Benchmark for CePd2In (P63/mmc)

Volume. In the lab it is 21.32 Å³/atom (diffraction). Calculations give 20.33 Å³/atom with DFT (PBEsol), 21.5 Å³/atom with r2SCAN meta-GGA, 21.41 Å³/atom with PET-OMat-S (machine-learned potential) and 21.48 Å³/atom with DFT (PBE).

Band gap. Measurements give 0 eV (a metal, no gap). Calculations give 0.00 eV with HSE12s, 0.00 eV with DFT (PBEsol), 0.00 eV with HSE06 hybrid DFT, 0.00 eV with r2SCAN meta-GGA, 0.00 eV with mBEEF and 0.00 eV with DFT (PBE).

Lattice constant c. In the lab it is 9.198 Å (powder X-ray diffraction) and 9.197 Å (diffraction). Calculations give 8.876 Å with DFT (PBEsol).

Lattice constant a. Measurements give 4.627 Å (diffraction). Calculations give 4.599 Å with DFT (PBEsol).